{"formula": "In4AsN2P", "sg": "Cm, no. 8", "xc": "N12", "mean atomic volume [Å³/atom]": 20.4}
{"formula": "SrHfF6", "sg": "R-3m", "xc": "PBEsol", "mean atomic volume [Å³/atom]": 14.0, "experiment": "SrHfF6 (P21/c): volume = 15.94 Å³/atom (293 K, diffraction)"}
{"formula": "TaNbSi2As2", "sg": "P4mm, no. 99", "xc": "PBEsol", "mean atomic volume [Å³/atom]": 15.8}
{"formula": "K3Ag3Sb2", "sg": "R-3m, no. 166", "xc": "PBEsol", "mean atomic volume [Å³/atom]": 29.9}
{"formula": "Mg3ZnO4", "sg": "C2/m", "case": "+1.5% biaxial strain in the (100) plane", "xc": "PET-OMAD-S (machine-learned potential)", "mean atomic volume [Å³/atom]": 9.7}
{"formula": "Ag2CaPbBr6", "sg": "R3, no. 146", "xc": "r²SCAN", "mean atomic volume [Å³/atom]": 30.9}
{"formula": "Sn2C", "sg": "Fm-3m", "xc": "LDA", "mean atomic volume [Å³/atom]": 19.9}
{"formula": "Al2WO6", "sg": "P-31m, no. 162", "case": "at 2.5 GPa", "xc": "PBEsol", "mean atomic volume [Å³/atom]": 9.2}